compound  symmetry  case  observed  theory  remark  result
Tl2AlCrF6  I4/mmm  -  -  r2SCANh  -  net spin moment 0.00 μB per atom
MnFe2C  Pnma  -  -  r²SCAN  -  highest magnetic moment on any atom 2.83 μB; saturation magnetisation μ_0M_s 2.22 T; absolute spin polarisation at the Fermi level 9 %; energy change from FM to the most stable non-FM ordering 52 meV per magnetic atom
Hg3MoO6  P-1  -  -  r2SCAN+rVV10  -  calculated density 8.82 g/cm3; E_hull (compound itself excluded from the hull) 37 meV atom⁻¹; cohesive energy per atom 3.64 eV per atom
ZnSb2O6  P-31m  -  ZnSb2O6 (P42/mnm): band gap = 3.35 eV (powder, UV-vis diffuse reflectance); ZnSb2O6 (ordonezite, P42/mnm): density = 6.64 g/cm³  HSE  -  calculated minimum direct band gap 3.75 eV; calculated density 6.39 g/cm3; E_hull (compound itself excluded from the hull) 68 meV atom⁻¹
WO2Cl  Imm2  -  -  r²SCAN  -  V/N 18.2 Å³ per atom
CaPbV2O6  I4mm  -  -  r²SCAN  -  formation enthalpy -2.53 eV per atom
GdBiTe3  R3m  -  -  r2SCAN+rVV10  -  highest magnetic moment on any atom 7.03 μB; saturation magnetisation μ_0M_s 0.00 T; energy change from FM to the most stable non-FM ordering -1 meV per magnetic atom
PbFCl-type EuBrF  P4/nmm  -  -  HSE  -  calculated band gap 3.28 eV
β-Se2Br2  -  -  -  HSE  -  calculated minimum direct band gap 2.83 eV
K3CuC4  R-3m  -  -  r²SCAN  -  net spin moment 0.00 μB per atom
Eu6Sn2CF  Fm-3m  -  -  r²SCAN  -  highest magnetic moment on any atom 6.61 μB; saturation magnetisation μ_0M_s 1.79 T; absolute spin polarisation at the Fermi level 97 %; energy change from FM to the most stable non-FM ordering 7 meV per magnetic atom
NaTcAs  P4/nmm  -  -  r²SCAN  -  calculated density 5.66 g/cm3; E_hull (compound itself excluded from the hull) 25 meV atom⁻¹; cohesive energy per atom 3.77 eV per atom; density of states at the Fermi level 0.36 per eV per atom
YFe4B8  Fmmm  -  -  r²SCAN  -  formation enthalpy -0.01 eV per atom
GdTa2V2C5  R-3m  -  -  r²SCAN  -  formation enthalpy -0.50 eV per atom
SrLaTaO5  C2  -  -  r2SCAN+rVV10  -  V/N 13.6 Å³ per atom
Ce2AsO2  P-3m1  -  -  r²SCAN  -  modulus of rigidity 61 GPa; E 154 GPa
Li2WO4  Fd-3m  -  -  HSE  -  calculated minimum direct band gap 6.39 eV
LaIrSi  P213  -  -  r²SCAN  -  formation enthalpy -1.10 eV per atom
NaBiGa2O6  R3  -  -  r²SCAN  -  formation enthalpy -1.60 eV per atom
Mg2HgF6  Pmn21  -  -  r²SCAN  -  net spin moment 0.00 μB per atom
CsCuBr2  C2/c  -  -  an optimally tuned hybrid with spin-orbit coupling  -  calculated band gap 4.86 eV
YMn3CoB  P6/mmm  transition: Curie  -  r2SCAN linear response  -  Curie-Weiss temperature from linear response 861 K; magnon band width W_mag (linear-response method) 661 meV; spin-wave stiffness D from linear response 342 meV Å²
Cr2ThSi2O8  P422  -  -  r2SCAN+U  -  net spin moment 0.00 μB per atom
Tl4YAgTe4  P21/m  -  -  HSE  -  calculated band gap 0.92 eV
GdCo3Ni2  P6/mmm  -  -  r²SCAN  -  V/N 13.8 Å³ per atom
RbNiO2  Cmcm  -  -  r²SCAN  the magnetic order is undecided  net spin moment 0.00 μB per atom
Cs3Sc2Br9  P-3m1  -  -  HSE06 with spin-orbit coupling  -  difference between the direct and fundamental band gaps (HSE06+SOC) 0.11 eV; HSE06 band gap reduction due to spin-orbit coupling 0.12 eV
GdAu2Si2  I4/mmm  -  -  GGA-PBE  -  formation enthalpy -0.59 eV per atom
cristobalite-type BPO4  -  -  -  G0W0 with the Bethe-Salpeter equation (from r2SCAN)  estimated for the indirect exciton, with the direct one at 10.26 eV  calculated optical bandgap at the G0W0/BSE level 9.99 eV
MnGa2Se4  I-4  -  -  r²SCAN  -  net spin moment 0.00 μB per atom
Ba3Ru2Nb2O12  P4/mmm  -  -  r²SCAN  -  calculated density 6.42 g/cm3; E_hull (compound itself excluded from the hull) 70 meV atom⁻¹; cohesive energy per atom 5.96 eV per atom; density of states at the Fermi level 0.21 per eV per atom
antifluorite Rb2Te  -  -  Rb2Te (phase not stated): band gap = 3.3 eV  r2SCAN+rVV10  -  calculated band gap 2.22 eV